Simulation summary

LDA run on MgSc4CdAl2 intermetallic (R-3m) finished: second-order elastic constant C33 = 186.7 GPa, second-order elastic constant C44 = 39.90 GPa
PET-OMat-S (machine-learned potential) run on HfNbTi2O8 (hafnium niobium titanium oxide) (Cmm2), at 5 gigapascals finished: volume = 11.4 Å3/atom
rSCAN run on SnSSe (Cc) (remark: doubtful: it includes the strain energy of another functional's geometry) finished: formation energy = -0.38 eV per atom
LAK run on ordered Hf0.5Zr0.5Se2 (R-3m), at 6 gigapascals finished: mean density of states in a window of roughly ±0.2 eV centred on E_F = 0.192 states/eV per atom
PBE+D3(BJ) run on RhSe2 (rhodium selenide) (P-3m1) finished: formation energy = -0.38 eV per atom
PBE run on cubic perovskite KZnF3 (Pm-3m), -0.8% uniaxial strain along [001] finished: static dielectric constant ε_0 = 10.5 [measured: unstrained KZnF3 (Pm-3m): static permittivity = 8.85]
TPSS run on Th2ZnN3 (thorium zinc nitride) (Immm) finished: mean density of states in a window of roughly ±0.4 eV centred on E_F = 0.221 states/eV per atom
MACE-MPA-0 (machine-learned potential) run on CaTiFe4 intermetallic (F-43m) (remark: without LO-TO splitting) finished: ω_max(Γ) = 251 cm⁻¹
HSE06@PBE run on SnSi3O8 (C2/m) finished: calculated lowest direct band-gap energy E_dir = 5.351 eV
GFN1-xTB (tight binding) run on BN (Fmm2), +2% strain along [010], no Poisson relaxation (remark: without LO-TO splitting) finished: ω_max(Γ) = 1255 cm⁻¹ [measured: unstrained BN (hexagonal, AA' stacking, P63/mmc): highest zone-centre phonon = 1366 cm⁻¹ (Raman spectroscopy)]
PBEsol run on TiMoN2 (titanium molybdenum nitride) (P3m1) finished: mean density of states in a window of roughly ±0.2 eV centred on E_F = 0.435 states/eV per atom, Fermi-surface average of v_F = 2.505 10⁵ m/s
MACE-MPA-0 (machine-learned potential) run on PbZn4Se5 (I4/mmm), at 4 GPa finished: volume = 20.5 Å3/atom